With r2SCAN, we obtain for the ordered InP0.5Sb0.5 (11-20) surface [No. 156] (6.6-Å-thick slab) a VBM depth below vacuum of 5.2 eV. With RPBE, we obtain for a (100) film of Fe2Co5 (about 8 Å thick ({310} on the underlying cubic axes)) a net spin moment of 2.0 μB per atom. With PET-OMat-S+D3(BJ) (machine-learned potential), we obtain for a neutral native gallium interstitial in ordered GaTe0.5S0.5 [No. 187] (biaxial ε∥ = +1.5%, (0001) plane in the ordered lattice's basis, cell size 32 atoms, μi at pure-element values) a formation energy E_f of 0.8 eV. With PBE, we obtain for the body-centered tetragonal In (001) surface (6.5-Å-thick slab) (remark: doubtful) an average DOS within approximately ±0.2 eV of the Fermi level of 0.579 states/eV per atom. With PBEsol, we obtain for the (11-20) surface of SrCeO3 [P3m1] (3.8 Å film) an electron affinity (EA) of 2.5 eV. Calculations on the AgLiF2 (100) surface [No. 31] (9.4-Å-thick slab) with PBE yield a VBM depth below vacuum of 6.0 eV. With revPBE+D3(BJ), we obtain for AgTeSe2 [No. 139] a bulk modulus B0 of 76 GPa. Calculations on a sheet of 6R-TaS2 [R3m] (3 layers) with r2SCAN yield an average DOS within approximately ±0.2 eV of the Fermi level of 0.515 states/eV per atom. Calculations on GaIn2Se2S [No. 8] with PBE+D3 (remark: doubtful: it includes the strain energy of another functional's geometry) yield an enthalpy of formation of -0.6 eV atom⁻¹. With PBE, we obtain for a substitutional silicon impurity at the aluminum site in AlIn2ScN4 [No. 111] (1 out of 4) (remark: doubtful) a substitutional energy of 0.8 eV. Calculations on the Rh3Si2 (0001) surface [No. 164] (20.2-Å-thick slab) with PET-OMat-S (machine-learned potential) yield a surface energy of 1.7 J m⁻². With WC, we obtain for the Ta2C (001) surface [No. 60] (8.1-Å-thick slab) an average DOS within approximately ±0.2 eV of the Fermi level of 0.734 states/eV per atom. With r2SCAN, we obtain for the GaIn2P2As (010) surface [No. 44] (18.3-Å-thick slab) an electron affinity (EA) of 3.8 eV. With PBEsol, we obtain for a 2D form of GaInAl4Te2Se4 (remark: doubtful) a VBM depth below vacuum of 5.5 eV. With r2SCAN, we obtain for the ordered Hf0.5Ti0.5S2 (010) surface [No. 7] (12.4-Å-thick slab) an electron affinity (EA) of 5.3 eV. With PBE, we obtain for Na2LaLuO4 [I-4m2] a me* of 0.41 m_e. With PBEsol, we obtain for the ZrGe (001) surface [No. 225] (5.4-Å-thick slab) a surface energy of 1.1 J m⁻². With PBE, we obtain for Co substituting for Ga (site 1 of 3) in InGa6YN8 [P-42m] (1 in 12) a lattice parameter a of 4.691 Å, a lattice parameter c of 9.446 Å, a mean dopant–neighbour distance over the 4 closest atoms of 1.986 Å and a ΔV_atom/V_atom of -0.209 %. With vdW-DF-cx, we obtain for the InAg (11-20) surface [No. 187] (6.3-Å-thick slab) a workfunction of 3.9 eV. Calculations on V2Ti2ZrN5 [No. 71] with AM05 yield a V/N of 10 Å³ per atom. With PBE, we obtain for Sn2SiGeO8 [Cmmm] an enthalpy of formation of -1.8 eV atom⁻¹. Calculations on the (11-20) surface of GaVC2 [P63mc] (5.0 Å film) with PW91 yield an electron affinity (EA) of 4.2 eV. With LDA, we obtain for a substitutional tin impurity at the phosphorus site (site 1 of 2) in AlGa2N2P [No. 8] (1 out of 6) (remark: doubtful) a total spin magnetic moment of the cell of 0.323 Bohr magnetons and a max. atomic spin moment ms of 0.101 Bohr magnetons. Calculations on YLaGa2O6 [No. 155] with HSEsol (remark: doubtful: it includes the strain energy of another functional's geometry) yield an excess enthalpy over a mechanical mixture of R-3c GaYO3 and R-3c GaLaO3 of 12.06 meV per atom. Calculations on NbScN2Br2 [No. 25] with LAK (remark: doubtful: it includes the strain energy of another functional's geometry) yield an enthalpy of formation of -1.6 eV atom⁻¹. With r2SCAN, we obtain for the cubic SrF2 (110) surface [No. 225] (4.1-Å-thick slab) an electron affinity (EA) of 0.7 eV. Calculations on tetragonal TiSrO3 with r2SCAN yield a calculated minimum direct band gap of 2.308 eV. Measurements on TiSrO3 (I4/mcm) find a band gap of 3.26 eV (perovskite, single crystal, 3 K, optical absorption). With MACE-MPA-0 (machine-learned potential), we obtain for a substitutional nitrogen impurity at the oxygen site (next to 2 Ca and 2 Hf) in Hf2CaO5 [No. 63] (1 out of 20) a substitutional energy of 4.9 eV. Calculations on Nb2AsP [Imm2] with AM05 yield an average DOS within approximately ±0.4 eV of the Fermi level of 0.277 states/eV per atom. With r2SCAN+D3(BJ), we obtain for a 2D form of 2H-SnS2 (1L nanosheet) a me* of 0.37 m_e. With PBE, we obtain for a substitutional carbon impurity at the nitrogen site (site 3 of 3) in ordered Hf0.25Zr0.75N [No. 47] (1 out of 16) an average DOS within approximately ±0.4 eV of the Fermi level of 0.312 states/eV per atom. Calculations on Ti2Ag4K3CsTe8 [No. 38] with r2SCAN yield a directionally averaged hole effective mass (harmonic mean) of 0.440 m_e and an excess enthalpy over a mechanical mixture of P42/mcm Cs2Ag2TiTe4 and P42/mcm K2Ag2TiTe4 of 2.834 meV per atom.